tetragonal lead(IV) sulfide in P42/mnm by LDA => atomic volume 26 Å3/atom
triclinic Cd4Mg2Se3STe2 in P1 by r2SCAN => atomic volume 29 Å3/atom
orthorhombic Cu2AgKBr4 in I222 by r2SCAN => atomic volume 29 Å3/atom
WPd2 in Immm, +1% biaxial strain in the (001) plane by EAM (force field) => atomic volume 16 Å3/atom
orthorhombic ordered Nb3Mo0.5W1.5 in Amm2 by SG4 => atomic volume 17 Å3/atom
Al4N3Sb in P3m1, at 3 GPa by PET-OMAD-S (machine-learned potential) => atomic volume 13 Å3/atom
monoclinic TlAgTe2 in C2/m by GAM (remark: doubtful: this method may have relaxed the cell to another structure than the given one) => atomic volume 34 Å3/atom; vs experimental value: TlAgTe2 (I-4m2): volume 29.23 Å³/atom (diffraction)
TaNb5Fe2 in I4/mmm by LDA => atomic volume 15 Å3/atom
orthorhombic WTaB in Cmcm by optB86b-vdW => atomic volume 13 Å3/atom
rhombohedral ordered PbSi1.5Ge2.5 in R3m by LDA => atomic volume 24 Å3/atom
cubic InAg2Ca in Fm-3m, at 4.5 GPa by r2SCAN => atomic volume 20 Å3/atom
rhombohedral ordered GeTe0.25Se0.75 in R3m by LDA => atomic volume 23 Å3/atom
rhombohedral Ga6NP4As in R3 by r2SCAN => atomic volume 19 Å3/atom
tetragonal CoWZrSi2 in I-4m2, -1.5% biaxial strain in the (110) plane by PBEsol => atomic volume 15 Å3/atom
monoclinic ordered Mg0.25Cd0.75Se in Cm by PBEsol => atomic volume 28 Å3/atom
GaNbO4 in I-4 by LDA => atomic volume 24 Å3/atom; vs experimental value: GaNbO4 (C2): volume 12.59 Å³/atom (diffraction)
Ni4GaAl3 in P4/mmm by r2SCAN => atomic volume 12 Å3/atom
orthorhombic iron palladium in Fddd by EAM (force field) => atomic volume 13 Å3/atom
HgZnSeS in Cc by r2SCAN => atomic volume 24 Å3/atom
tetragonal ordered In0.5Al0.5Sb in P-4m2, +1.6% biaxial strain in the (001) plane by PBEsol => atomic volume 32 Å3/atom
orthorhombic AgCa in Cmcm by PET-OMAD-S (machine-learned potential) => atomic volume 26 Å3/atom; vs experimental value: volume 27.22 Å³/atom (diffraction)
cubic indium nitride, -2.4% biaxial strain in the (001) plane by PBEsol => atomic volume 15 Å3/atom; vs experimental value: unstrained InN (P63mc): volume 15.39 Å³/atom (diffraction)
tetragonal tellurium disulfide in P41212 by PET-MAD-S 1.6 (machine-learned potential) => atomic volume 27 Å3/atom
tetragonal ZnAgSrSi2 in I-4m2 by PBEsol => atomic volume 19 Å3/atom